Computed values

CdHg₃S₄ (P4̄3m) / PBEsol / cell volume per atom: 25.4 Å3/atom
Hg₅Se₃Te₂ (Imm2), P = 2 GPa / BEEF-vdW / cell volume per atom: 32.6 Å3/atom
MoNi₃ (Pmmn) / PET-OMat-S (machine-learned potential) / cell volume per atom: 11.8 Å3/atom; vs lab value: volume 11.90 Å³/atom (diffraction)
Nb₂Cu (P6₃/mmc), P = 20 GPa / MACE-MPA-0 (machine-learned potential) / cell volume per atom: 14.8 Å3/atom
CdPd2Zn (Fm-3m) / rMS-RPBEl / cell volume per atom: 15.7 Å3/atom
In2Ga3N5 (Cm) / r2SCAN / cell volume per atom: 13.0 Å3/atom
wolframite-type ScTaO₄ (P2/c) / r2SCAN / cell volume per atom: 11.7 Å3/atom
Ga₂AlSbSe₃ (Cm) / PET-MAD-S 1.6 (machine-learned potential) / cell volume per atom: 27.2 Å3/atom